Simulation summary

Task: estimate the DFT-PBEsol result for cubic K2BiNbO6 (#225) (constrained to the K2TaNbO6 lattice) (remark: without LO-TO splitting).
Answer: highest zone-center phonon frequency 897 cm-1

Task: estimate the DFT-PBEsol result for double perovskite Ba2ZnMoO6.
Answer: volume 13.1 Å³/atom

Task: estimate the DFT (LDA) result for orthorhombic MgMnSeTe (#25).
Answer: volume 27.3 Å³/atom

Task: estimate the MACE-MPA-0+D3(BJ) (machine-learned potential) result for tetragonal tin(IV) oxide (#137) (at a pressure of 2 GPa).
Answer: lowest optical phonon at the zone centre (negative if imaginary) 14.81 cm⁻¹

Task: estimate the WC result for vanadium(IV) oxide(R) (non-spin-polarized).
Answer: volume 9.6 Å³/atom
Experiment gives VO2 (P42/mnm) a volume of 9.77 Å³/atom (diffraction).

Task: estimate the DFT-PBEsol result for orthorhombic SrNbO3 (#74).
Answer: volume 12.9 Å³/atom
As measured, SrNbO3 (Pnma) has a volume of 13.07 Å³/atom (diffraction).

Q: What does revPBE give for rhombohedral Hg2AsCl (#160)?
A: The density of states within about 0.2 eV of the Fermi level is 0.160 states/eV per atom.

Q: What does DFT-r2SCAN give for tetragonal hafnium zirconate (#115) (remark: doubtful)?
A: The hole mass (harmonic mean over directions) is 1.306 m_e.

Q: What does DFT-PBEsol give for half-Heusler LiMgP?
A: The static dielectric constant is 11.5.

Task: estimate the DFT-PBEsol result for rutile tungsten(IV) oxide (#136).
Answer: density of states within about 0.2 eV of the Fermi level 0.276 states/eV per atom

Q: What does PBE+U give for trigonal Sr3HfMn2O9 (#164)?
A: The net magnetic moment is 0.00 μB/atom.

Q: What does DFT-PBE give for hexagonal AgCuAl2 (#187)?
A: The volume is 15.5 Å³/atom.